{"formula": "RuPSe", "sg": "P21/c", "xc": "r2SCAN", "net magnetic moment μ [μ_B/atom]": 0.00}
{"formula": "FeIrO₄", "sg": "I4₁md, No. 109", "xc": "r2SCAN+U", "net magnetic moment μ [μ_B/atom]": 0.00}
{"formula": "potassium yttrium carbonate", "sg": "C2/c, No. 15", "xc": "r2SCAN", "net magnetic moment μ [μ_B/atom]": 0.00}
{"formula": "Bi2GaAlO6", "sg": "Pm", "xc": "r2SCAN+rVV10", "net magnetic moment μ [μ_B/atom]": 0.00}
{"formula": "K₃BaCu₇S₆", "sg": "C2/m, No. 12", "xc": "r2SCAN", "net magnetic moment μ [μ_B/atom]": 0.00}
{"formula": "cadmium diarsenide", "sg": "I4₁22, No. 98", "xc": "r2SCAN", "net magnetic moment μ [μ_B/atom]": 0.00}
{"formula": "BaZr₂N₂Se₂", "sg": "Immm, No. 71", "xc": "r2SCAN", "net magnetic moment μ [μ_B/atom]": 0.00}
{"formula": "MgGeTeO₆", "sg": "P312, No. 149", "xc": "PBE", "net magnetic moment μ [μ_B/atom]": 0.00}
{"formula": "rhombohedral double perovskite lanthanum nickel manganite", "xc": "r2SCAN", "net magnetic moment μ [μ_B/atom]": 0.50, "experimental value": "La2NiMnO6 (P21/c): saturation moment per atom = 0.439 μB (polycrystal, 5 K, magnetization up to 5 T)"}
{"formula": "LiRh2Si", "sg": "Fm-3m", "xc": "r2SCAN", "net magnetic moment μ [μ_B/atom]": 0.00}
{"formula": "lutetium metaphosphate", "sg": "R32, No. 155", "xc": "r2SCAN", "net magnetic moment μ [μ_B/atom]": 0.00}
{"formula": "Rb2NaOsO6", "sg": "Fmm2", "xc": "r2SCAN", "net magnetic moment μ [μ_B/atom]": 0.10}
{"formula": "ThIrGe₂Si", "sg": "Imm2, No. 44", "xc": "r2SCAN", "net magnetic moment μ [μ_B/atom]": 0.00}
{"formula": "Sc₃V₂Si₃", "sg": "P6₃/mcm, No. 193", "xc": "PBE", "net magnetic moment μ [μ_B/atom]": 0.00}
{"formula": "Mg₃Fe₃O₈", "sg": "C2/m, No. 12", "xc": "r2SCAN+U", "net magnetic moment μ [μ_B/atom]": 0.00}
{"formula": "Mg₃V₅O₈", "sg": "C222, No. 21", "xc": "r2SCAN+U", "net magnetic moment μ [μ_B/atom]": 0.19}
{"formula": "CaNiC₂", "sg": "Amm2, No. 38", "xc": "r2SCAN", "net magnetic moment μ [μ_B/atom]": 0.00}
{"formula": "Cu₂BeI₄", "sg": "I-4, No. 82", "xc": "HSE06+D3", "net magnetic moment μ [μ_B/atom]": 0.00}
{"formula": "UCoC₂", "sg": "P4/nmm, No. 129", "xc": "r2SCAN", "net magnetic moment μ [μ_B/atom]": 0.00}
{"formula": "MnFeO₃", "sg": "Pnma, No. 62", "xc": "r2SCAN+rVV10", "net magnetic moment μ [μ_B/atom]": 0.00}
{"formula": "Li₃TeI", "sg": "R3m, No. 160", "xc": "PBE", "net magnetic moment μ [μ_B/atom]": 0.00}
{"formula": "rhenium(VII) oxide", "sg": "C2/m, No. 12", "xc": "r2SCAN+rVV10", "net magnetic moment μ [μ_B/atom]": 0.00}
{"formula": "RbPt₂Ge₂", "sg": "I4/mmm, No. 139", "xc": "r2SCAN", "net magnetic moment μ [μ_B/atom]": 0.00}
{"formula": "CaNiAl₂", "sg": "Cmcm, No. 63", "xc": "r2SCAN", "net magnetic moment μ [μ_B/atom]": 0.00}
{"formula": "NiMo₂O₆", "sg": "C2/m, No. 12", "xc": "r2SCAN+U", "net magnetic moment μ [μ_B/atom]": 0.00}
{"formula": "ordered AuI₀.₅Br₀.₅", "sg": "R3, No. 146", "xc": "rev-vdW-DF2", "net magnetic moment μ [μ_B/atom]": 0.00}
{"formula": "LaNbReO₆", "sg": "C2/m, No. 12", "xc": "r2SCAN", "net magnetic moment μ [μ_B/atom]": 0.00}
{"formula": "Ca₂Ni₃", "sg": "P-3m1, No. 164", "xc": "r2SCAN", "net magnetic moment μ [μ_B/atom]": 0.00}
{"formula": "L21 ScPd₂Ga", "xc": "PBE", "net magnetic moment μ [μ_B/atom]": 0.00}
{"formula": "ReP₂O₇", "sg": "R-3, No. 148", "xc": "r2SCAN", "net magnetic moment μ [μ_B/atom]": 0.00}
{"formula": "VMnIr2", "sg": "P4/mmm", "xc": "r2SCAN", "net magnetic moment μ [μ_B/atom]": 0.00}
{"formula": "LiV₂CrH₆", "sg": "C2/m, No. 12", "xc": "r2SCAN", "net magnetic moment μ [μ_B/atom]": 0.00}